Task: estimate the HSE06 hybrid DFT result for InZn [Pmmn].
Answer: theoretical band gap 0.0 eV

Q: What does SevenNet-l3i5 (machine-learned potential) give for Ca3BAsO3 [P63/mmc]?
A: The volume is 17 Å³/atom.

Task: estimate the DFT (PBEsol) result for Zn5S3Te2 [C2].
Answer: mean electron mass 0.12 m_e

Task: estimate the AM05 result for O1 Sc3 Zr1 [Pm-3m, cubic].
Answer: density of states within about 0.2 eV of the Fermi level 1.436 states/eV per atom

Q: What does HISS give for C1 Ge3 Si2 [P3m1, trigonal] (-0.5% isotropic strain within the (10-10) plane)?
A: The energy relative to the unstrained cell is 0.691 meV/atom and the mean in-plane stress, positive in tension is -1.272 GPa.

Q: What does rVV10 give for Cd1 Mg1 Sn1 [P4/nmm, tetragonal] (same cell size and shape as CdMnSn)?
A: The density of states within about 0.4 eV of the Fermi level is 0.385 states/eV per atom and the highest zone-centre vibration of the computed cell is 278.6 cm⁻¹.

Task: estimate the rVV10 result for H1 I1 O1 Zr1 [R-3m, rhombohedral].
Answer: volume 16 Å³/atom

Q: What does rVV10 give for Hg1 S1 Sn1 [P3m1, trigonal]?
A: The theoretical band gap is 0.0 eV.

Q: What does HSE06 hybrid DFT give for Al1 Co4 Ga1 Sn2 [Pmmm, orthorhombic]?
A: The theoretical band gap is 0.0 eV.

Q: What does WC give for Mg1 O2 Zn1 [R3m, rhombohedral] (-2% isotropic strain within the (0001) plane)?
A: The mean electron mass is 0.25 m_e.

Q: What does DFT (PBEsol) give for In1 Lu2 S3 Sc6 [C2/m, monoclinic]?
A: The elastic Debye temperature is 297.9 K.

Task: estimate the DFT-LDA result for Sr2P [R-3m].
Answer: density of states within about 0.4 eV of the Fermi level 0.562 states/eV per atom

Task: estimate the r2SCAN meta-GGA result for Al1 Ca1 Pt2 Ti1 [I-4m2, tetragonal].
Answer: density of states within about 0.2 eV of the Fermi level 0.820 states/eV per atom, Drude plasma energy (mean over directions) 3.376 eV, Drude plasma energy (in the basal plane) 3.649 eV, Drude plasma energy (along c) 2.751 eV, resistivity times mean free path, ρλ (mean over directions) 14.44 10⁻¹⁶ Ω m² and resistivity times mean free path, ρλ (in the basal plane) 12.26 10⁻¹⁶ Ω m²

Task: estimate the r2SCAN meta-GGA result for Cs1 K1 S1 Sb2 Se3 [P1, triclinic] (-2.25% isotropic strain within the (001) plane).
Answer: lattice constant a 6.769 Å, lattice constant b 6.810 Å, lattice constant c 7.148 Å, density 3.982 g/cm³, mean distance to the nearest neighbour 2.742 Å and shortest distance from Cs to its first shell of neighbours 3.464 Å

Q: What does r2SCAN meta-GGA give for MnAlF5 [Immm] (+0.8% biaxial strain in the (100) plane)?
A: The net moment is 0.7 μB/atom.

Q: What does r2SCAN meta-GGA give for Ba2 O9 V3 [P2_1, monoclinic] (+1.5% axial strain in the [001] direction)?
A: The lattice constant a is 8.388 Å, the lattice constant b is 5.846 Å, the lattice constant c is 9.493 Å, the density is 4.502 g/cm³, the mean distance to the nearest neighbour is 1.837 Å and the shortest distance from V to its first shell of neighbours is 1.651 Å.
Measurements on Ba2 O9 V3 (P21) find a = 8.117, b = 5.97, c = 9.29 Å (single crystal, single-crystal diffraction, on the paper's own axes).

Task: estimate the GFN1-xTB (tight binding) result for Ga5P4Sb [R3m].
Answer: volume 24 Å³/atom

Q: What does MS2 give for LiScCuAl [F-43m] (on the lattice of LiScAuAl)?
A: The theoretical band gap is 0.0 eV.

Task: estimate the r2SCAN+D4 result for Cl1 O2 Rb1 [Cmcm, orthorhombic].
Answer: lowest optical phonon at the zone centre (negative if imaginary) 27.48 cm⁻¹, mean electronic relative permittivity 2.485 and long-wavelength refractive index (mean over directions) 1.576

Task: estimate the r2SCAN meta-GGA result for CuAgHgSnS4 [I-4].
Answer: volume 23 Å³/atom

Q: What does HSE06 hybrid DFT give for Ag4 K3 Rb1 Se4 [I4mm, tetragonal]?
A: The highest zone-centre vibration of the computed cell is 141.1 cm⁻¹ and the energy of mixing from KAgSe and RbAgSe in the P4/nmm structure is 2.392 meV/atom.

Q: What does LDA+U give for O4 Rh1 Sc1 Zn1 [Imma, orthorhombic]?
A: The theoretical smallest direct gap is 0.571 eV.

Q: What does r2SCAN+rVV10 give for Cu2CdSiS3Se [Cm]?
A: The mean electron mass is 0.19 m_e.

Task: estimate the HSE06 hybrid DFT result for F6 In1 Y1 [Fm-3m, cubic].
Answer: density 3.447 g/cm³, mean distance to the nearest neighbour 2.087 Å, lattice constant a 8.491 Å and mean distance from the In site to its 6 nearest neighbours 2.075 Å

Task: estimate the r2SCAN meta-GGA result for 2H delafossite CuAlO2 (-3.6% isotropic strain within the (11-20) plane).
Answer: static permittivity 9
Experimentally, unstrained CuAlO2 (R-3m) has a static permittivity of 5.5 (single crystal, along c, polarized infrared reflectance).

Task: estimate the r2SCAN meta-GGA result for 4H-ZnS (under uniaxial strain of +2% in the [11-20] direction, other dimensions fixed).
Answer: lowest optical phonon at the zone centre (negative if imaginary) 57.10 cm⁻¹, mean electronic relative permittivity 5.409 and long-wavelength refractive index (mean over directions) 2.326
Measurements on unstrained ZnS (phase not stated) find an electronic permittivity of 5.13 (square of refractive index). Measurements on unstrained ZnS (β, F-43m) find a refractive index of 2.4.

Task: estimate the BLYP result for Ge1 Ni1 Zr2 [P2_1/m, monoclinic] (remark: doubtful: it includes the strain energy of another functional's geometry).
Answer: energy of formation -0.6 eV/atom

Q: What does r2SCAN meta-GGA give for Al1 Li2 S2 Se2 Tl1 [C2, monoclinic]?
A: The lowest optical phonon at the zone centre (negative if imaginary) is 66.67 cm⁻¹.

Task: estimate the HSE06 hybrid DFT result for K2 Li2 Se4 Ti1 [C2/m, monoclinic].
Answer: volume 23 Å³/atom

Q: What does vdW-DF2 give for MgCd4SSe4 [R3m]?
A: The energy of formation is -0.8 eV/atom.

Task: estimate the rSCAN result for B2 Ir1 [Pmmn, orthorhombic].
Answer: volume 10 Å³/atom

Q: What does r2SCAN meta-GGA give for Al1 Nb6 V1 [Pm-3, cubic]?
A: The phonon-limited resistivity at 300 K is 84 μΩ cm.